Task: estimate the r²SCAN result for Ba3Sc4O9 (R-3m).
Answer: G 68 GPa and E 174 GPa

Q: What does r²SCANh, of the electrons alone, at long wavelengths give for monoclinic AcBiO<sub>3</sub> (P2<sub>1</sub>/c, monoclinic)?
A: The birefringence is 0.155 and the optical refractive index is 2.233.

Q: What does r²SCAN+rVV10 give for Pt2DySi2 (I4/mmm)?
A: The volumetric mass density is 12.00 g/cc, the formation energy with respect to competing phases is 70 meV atom⁻¹ and the N(E<sub>F</sub>) is 0.52 per eV per atom.

Task: estimate the r²SCAN, for the best-conducting or the mean polarisation result for rhombohedral Sc<sub>4</sub>CoNi<sub>2</sub> (R-3m, rhombohedral) (remark: above a zero of ε1 at 1.96 eV that is too damped to count).
Answer: first plasmon energy E<sub>p</sub> (best-conducting or mean polarisation) 13.08 eV

Q: What does r²SCAN give for YZr3Al8 (R3m)?
A: The bulk modulus B is 110 GPa.

Task: estimate the r²SCAN+rVV10 result for MgBeSn2Sb4 (I-4).
Answer: net magnetization 0.00 μ_B/atom

Q: What does r²SCAN give for hexagonal TbMn<sub>6</sub>Sn<sub>4</sub>Ge<sub>2</sub> (P6/mmm, hexagonal)?
A: The formation energy from the elements is -0.25 eV/atom.

Q: What does r²SCAN give for Fe8Al2Ge (C2/m)?
A: The bulk modulus B is 147 GPa.

As measured, SrAl2O4 (P21) has a band gap of 6.5 eV.
Task: estimate the DD-RSH-CAM with spin-orbit coupling result for SrAl2O4 (P21).
Answer: calculated band gap E<sub>g</sub> 8.29 eV

Task: estimate the Boltzmann equation in r²SCAN result for orthorhombic K<sub>2</sub>SiAs<sub>2</sub> (Ibam, orthorhombic).
Answer: off-diagonal share of the lattice thermal conductivity at 300 K from r2SCAN Boltzmann transport 7.00 %, anisotropy factor κ<sub>lat</sub>(max)/κ<sub>lat</sub>(min) at T = 300 K from the BTE with the r2SCAN meta-GGA 3.22, κ<sub>lat</sub> along the lowest-conductivity axis (T = 300 K, BTE, r²SCAN) 0.87 W m-1 K-1, r2SCAN BTE mode-averaged phonon linewidth normalized by frequency at 300 K 2.60 % and orientationally averaged κ<sub>lat</sub> at 300 K from r2SCAN 1.6 W m-1 K-1

Task: estimate the r²SCAN, intrinsic part, bands filled at 300 K result for cubic Laves phase LaIr<sub>2</sub>.
Answer: σ<sub>SH</sub> (r2SCAN, spin ∥ spin current) 0 ħ/e S/cm and spin-Hall conductivity (SHC) at the r²SCAN level -127 ħ/e S/cm

Task: estimate the Meep, on r²SCAN result for monoclinic Sc<sub>5</sub>Sb<sub>4</sub>S (C2/m, monoclinic).
Answer: wire-grid polarisation extinction ratio for 365 nm light 28.0 dB and transmittance of the wire-grid polariser at a wavelength of 365 nm 65 %

Q: What does r²SCAN give for orthorhombic NdNiO<sub>3</sub> (Pnma, orthorhombic)?
A: The width of the spectral range with hyperbolic behavior is 0.00 eV, the metric chroma (C*) is 5, the CIE 1976 lightness (L*) is 57.4, the a* is 1, the b* is 5 and the plasma energy (minimum over polarisation directions) is 2.83 eV.

Task: estimate the r²SCAN result for Ba2LaTaO6 (C2/m).
Answer: net magnetization 0.00 μ_B/atom

Q: What does Boltzmann transport at a constant relaxation time (r²SCAN's bands fitted to HSE06's, with spin-orbit coupling) give for rhombohedral InSbTe<sub>3</sub> (R3m, rhombohedral) (temperature: 300, bands: hse06, doping: 19)?
A: The p-type Seebeck coefficient S (10¹⁹ cm⁻³, 300 K, CRTA) is 178 μV K⁻¹, the transport effective mass at a hole density of 10¹⁹ cm⁻³ and 300 K is 0.27 m_e, the complexity factor at 300 K under 10¹⁹ cm⁻³ hole doping is 1.7, the maximum p-type power factor at 300 K (τ = 10 fs) is 3.5 μW/(cm K²), the p-type PF_max (best axis, 300 K, τ = 10 fs) is 3.9 μW/(cm K²) and the p-type power factor anisotropy at 300 K (best-axis peak over worst-axis value at the same doping) is 1.4.

Task: estimate the r²SCAN+U result for monoclinic ZnCrF<sub>5</sub> (C2/c, monoclinic) (remark: the magnetic order is undecided).
Answer: max. atomic moment 2.40 μB, magnetization 0.41 T and energetic preference for ferromagnetism over the lowest-lying alternative ordering 0.0 meV per magnetic atom

Task: estimate the GGA-PBEsol result for Fe2HoGe2 (I4/mmm) (compare: elements) (remark: 4f levels left out).
Answer: V<sub>PBEsol</sub> 15.32 Å³/atom and energy of formation ΔE<sub>f</sub> (GGA-PBEsol) -0.518 eV/atom

Q: What does r²SCAN give for orthorhombic Zr<sub>3</sub>CuC (Cmcm, orthorhombic)?
A: The calculated band gap E<sub>g</sub> is 0.00 eV.

Task: estimate the r²SCAN result for tetragonal Ca<sub>2</sub>InGe<sub>2</sub> (P4/mbm, tetragonal).
Answer: V/N 24.0 Å³/atom

Task: estimate the full matrix elements in PBEsol, on HSE06's bands result for ZnBe3Te4 (P-43m) (carriers: holes).
Answer: full-matrix-element hole mobility 290 cm²/(V s)

Q: What does r²SCAN give for Ca2NiAlO5 (Ima2)?
A: The G is 67 GPa and the E is 174 GPa.

Task: estimate the r²SCAN result for GaSiO3 (P21).
Answer: calculated band gap E<sub>g</sub> 0.93 eV

In the lab, CsAlO2 (Fd-3m) shows a volume of 16.60 Å³/atom (diffraction).
Q: What does r²SCAN0 give for cubic cesium aluminate (Fd-3m, cubic)?
A: The V/N is 16.5 Å³/atom.

Task: estimate the r²SCAN+rVV10 result for monoclinic ZrSnF<sub>6</sub> (P2/c, monoclinic).
Answer: bulk modulus B 50 GPa

Task: estimate the r²SCAN result for Pd5SbP (P4/mmm).
Answer: volumetric mass density 10.29 g/cc, formation energy with respect to competing phases 8 meV atom⁻¹, cohesive energy 4.25 eV/atom and N(E<sub>F</sub>) 0.60 per eV per atom

As measured, Zn3Sb2 (orthorhombic) has a density of 6.33 g/cm³.
Q: What does r²SCAN give for tetragonal trizinc diantimonide (P-4m2, tetragonal)?
A: The volumetric mass density is 5.99 g/cc, the formation energy with respect to competing phases is 54 meV atom⁻¹, the cohesive energy is 1.91 eV/atom and the N(E<sub>F</sub>) is 0.18 per eV per atom.

Task: estimate the r²SCAN+rVV10 with the gap of HSE06, with independent particles result for orthorhombic ordered Cd<sub>0.5</sub>Zn<sub>0.5</sub>Se (Pna2<sub>1</sub>, orthorhombic).
Answer: 248 nm k value of the film 1.32 and refractive index n of the film at 248 nm 3.17

Task: estimate the r²SCAN+rVV10 result for tetragonal CaMgBi (P4/nmm, tetragonal).
Answer: bulk modulus B 38 GPa

Task: estimate the HSE result for tetragonal AgIn<sub>5</sub>Se<sub>4</sub>S<sub>4</sub> (P-42m, tetragonal) (remark: or more).
Answer: m<sub>h</sub>* in the heaviest direction (HSE06) 50 m_e

Q: What does r²SCAN give for monoclinic Sc<sub>6</sub>S<sub>5</sub>(10-1) (C2/m, monoclinic)?
A: The surface energy γ is 0.70 J/m^2.

Task: estimate the Eliashberg theory (on r²SCAN's linear response, with PBEsol's spin-orbit correction) result for tetragonal Rh<sub>2</sub>TaGa (I4/mmm, tetragonal).
Answer: Sommerfeld coefficient γ (r2SCAN, SOC-corrected where applicable) 3.36 mJ/(mol K²), anisotropic Migdal–Eliashberg critical temperature T<sub>c</sub> (r²SCAN, SOC-corrected where applicable) 0.0 K, dimensionless e-ph coupling constant 0.26, superconducting critical temperature T<sub>c</sub> (isotropic Migdal–Eliashberg, r2SCAN, with any spin–orbit coupling correction) 0.0 K, electron–phonon coupling constant times mean square phonon energy (r2SCAN, including any spin–orbit correction) 87 meV² and Allen–Dynes logarithmic average frequency 14.9 meV

Q: What does HSEsol give for monoclinic Ag<sub>2</sub>SnTe<sub>2</sub>S (Cc, monoclinic)?
A: The net magnetization is 0.00 μ_B/atom.